DFT (r2SCAN) gives lorándite TlAsS₂ a lattice constant a of 6.209 Å, a lattice constant b of 11.498 Å, a lattice constant c of 12.592 Å and a cell angle β of 104.79 degrees. hybrid DFT (HSE06) gives Nb3Se5Cl7 in P21/m (remark: it relaxed far from the starting structure) a lattice constant a of 9.058 Å, a lattice constant b of 12.556 Å, a lattice constant c of 8.495 Å and a cell angle β of 105.76 degrees. Experimentally, La2O2(SO4) (C2/c) has a = 14.362, b = 4.288, c = 8.391 Å (single crystal, single-crystal diffraction, on the paper's own axes). HSE06+D3 gives La₂O₂(SO₄) (lanthanum oxysulphate) in C2/c, monoclinic a lattice constant a of 14.251 Å, a lattice constant b of 4.251 Å, a lattice constant c of 8.304 Å and a cell angle β of 107.07 degrees. As measured, Fe2B (I4/mcm) has a = 5.11 Å. BLYP predicts that tetragonal Fe2B in I4/mcm has a lattice constant a of 5.105 Å and a lattice constant c of 4.315 Å. Measurements on Ni2Si (Pnma) find a = 4.99, b = 3.72, c = 7.06 Å (diffraction, on the paper's own axes). DFT (PBEsol) predicts that δ-dinickel silicide has a lattice constant a of 4.923 Å, a lattice constant b of 3.703 Å and a lattice constant c of 7.004 Å. Measurements on RhAs3 (Im-3) find a = 8.443 Å (skutterudite, 298 K). optB88-vdW predicts that skutterudite rhodium triarsenide has a lattice constant a of 8.580 Å. In the lab, PbBrF (P4/nmm) shows a = 4.18, c = 7.59 Å (PbFCl type). DFT (PBE) predicts that matlockite-type lead bromofluoride has a lattice constant a of 4.143 Å and a lattice constant c of 8.590 Å. Measurements on Cs3 Cu2 I5 (Pnma) find a = 10.147, b = 11.675, c = 14.386 Å (diffraction, on the paper's own axes). RPBE predicts that Cs3 Cu2 I5 in Pnma, orthorhombic (remark: it relaxed far from the starting structure) has a lattice constant a of 11.028 Å, a lattice constant b of 12.151 Å and a lattice constant c of 15.803 Å.